| Crystal | Space group | System | Theory | Remark | Result | expt. |
|---|---|---|---|---|---|---|
| AgBi2O3F | P21/m | - | DFT-HSE06 | - | cell parameter a 7.749 Å; length of lattice vector b 3.549 Å; unit-cell parameter c 8.784 Å; ρ_calc 8.291 g/cc; mean NN distance 2.164 Å; conventional unit-cell parameter β 100.6 deg | - |
| Au5Cu | P-62m, No. 189 | - | DFT-r2SCAN | - | cell parameter a 4.957 Å; unit-cell parameter c 4.710 Å | - |
| α-SnO | P4/nmm | Tl substituting for Sn, 12.5% Tl | r2SCAN+rVV10 | - | cell parameter a 3.789 Å; unit-cell parameter c 4.766 Å; average distance from the dopant site to its 4 nearest neighbors 2.573 Å; lattice volume change on a per-atom basis -0.128 % | - |
| Hf3Ir5B2 | P4/mbm, No. 127 | - | DFT-r2SCAN | - | cell parameter a 9.234 Å; unit-cell parameter c 3.377 Å | a = 9.264, c = 3.307 Å (single crystal, single-crystal X-ray diffraction) |
| BeSiP2 | I-42d | Au substituting for Be, 1 in 16 | DFT-r2SCAN | - | cell parameter a 5.128 Å; unit-cell parameter c 10.26 Å; average distance from the dopant site to its 4 nearest neighbors 2.375 Å; lattice volume change on a per-atom basis 1.043 % | - |
| TaRuSi | P2_1/m, No. 11 | - | DFT-r2SCAN | - | cell parameter a 6.409 Å; length of lattice vector b 3.731 Å; unit-cell parameter c 10.99 Å | - |
| HfZrN | P3m1 | - | DFT-r2SCAN | - | cell parameter a 3.256 Å; unit-cell parameter c 5.214 Å; ρ_calc 9.844 g/cc; mean NN distance 2.263 Å; closest atom–atom distance 2.248 Å | - |
| Nb2AsP | C2, No. 5 | C substituting for As (site 1 of 3), C doping level: 12.5% | DFT-r2SCAN | - | cell parameter a 10.64 Å; length of lattice vector b 11.56 Å; unit-cell parameter c 4.768 Å; average distance from the dopant site to its 6 nearest neighbors 2.412 Å; lattice volume change on a per-atom basis -2.087 % | - |
| Ba2LaRuO6 | R-3, No. 148 | Br substituting for O, 1 out of 18 | DFT-r2SCAN | not the ground state | cell parameter a 6.250 Å; unit-cell parameter c 15.10 Å; average nearest-neighbor distance at the doped site 2.556 Å; lattice volume change on a per-atom basis 5.811 % | - |
| LaHfAu2Ga2 | P-6m2, No. 187 | - | DFT-r2SCAN | - | cell parameter a 4.455 Å; unit-cell parameter c 7.284 Å; ρ_calc 11.28 g/cc; mean NN distance 2.761 Å; closest atom–atom distance 2.574 Å | - |
| Mo2Ga2C | P6_3/mmc, No. 194 | Ir substituting for Mo, 1 out of 16 | DFT-r2SCAN | - | cell parameter a 3.034 Å; unit-cell parameter c 18.03 Å; average distance from the dopant site to its 3 nearest neighbors 2.281 Å; lattice volume change on a per-atom basis -0.307 % | - |
| rock-salt magnesium monoxide | - | Nb substituting for Mg, Nb doping level: 6.25% | DFT-HSE06 | - | cell parameter a 4.236 Å; average distance from the dopant site to its 6 nearest neighbors 2.216 Å; lattice volume change on a per-atom basis 2.518 % | - |